DFT results

Crystal & Symmetry & System & experiment & Functional & Result \\
\hline
strontium phosphide & Pnma & - & - & HSE06 & calculated lowest direct bandgap 1.29 eV \\
ZnBiF6 & R-3 & - & - & r2SCAN & magnetic moment 0.0 μB/atom \\
CsSnVF6 & Imma & - & - & r²SCAN+U & calculated lowest direct bandgap 1.77 eV \\
Ta4Hf2B13 & Cmmm & spin polarization neglected & - & r2SCAN & mass density 11.44 g/cm³; cohesive energy (E_coh) 7.30 eV per atom; total DOS at the Fermi energy 0.21 per eV per atom \\
KNa2FeF6 & Fm-3m & - & - & r²SCAN+U & mass density 2.57 g/cm³; formation energy ΔE_cp relative to the most competing phases 229 meV/atom \\
TiFeN2 & R-3m & - & - & r²SCAN+rVV10 & mass density 5.78 g/cm³; cohesive energy (E_coh) 5.93 eV per atom; total DOS at the Fermi energy 0.27 per eV per atom \\
aluminum monosulfide & R3m & - & - & r²SCAN+rVV10 & calculated electronic band gap 1.8 eV \\
Ti2CaSrN4 & P4/nmm & - & - & r2SCAN & E_f -1.6 eV per atom \\
perovskite-type Rh3DyB & - & - & volume = 14.48 Å³/atom (diffraction) & r2SCAN & volume per atom 14 A^3/atom \\
CrHfS2 & Cmcm & - & - & r2SCAN & mass density 7.30 g/cm³; formation energy ΔE_cp relative to the most competing phases 78 meV/atom; cohesive energy (E_coh) 5.21 eV per atom; total DOS at the Fermi energy 0.23 per eV per atom \\
NiMgSc & Cmcm & - & - & r2SCAN & magnetic moment 0.0 μB/atom \\
cesium tetrabromopalladate(II) & Cmce & - & - & r2SCAN & mass density 4.37 g/cm³; formation energy ΔE_cp relative to the most competing phases -21 meV/atom; cohesive energy (E_coh) 2.93 eV per atom \\
SnPtLa & P6_3/mmc & - & - & LDA & mass density 10.85 g/cm³; total DOS at the Fermi energy 0.52 per eV per atom \\
Bi2TeSe2 & Pnma & - & Bi2TeSe2 (R-3m): volume = 29.43 Å³/atom (diffraction) & r²SCAN+rVV10 & volume per atom 30 A^3/atom \\
Mn2Bi2Se5 & P-3m1 & - & - & r²SCAN+rVV10 & volume per atom 25 A^3/atom \\
NiCrF4 & Cmmm & - & - & r²SCAN+U & volume per atom 12 A^3/atom \\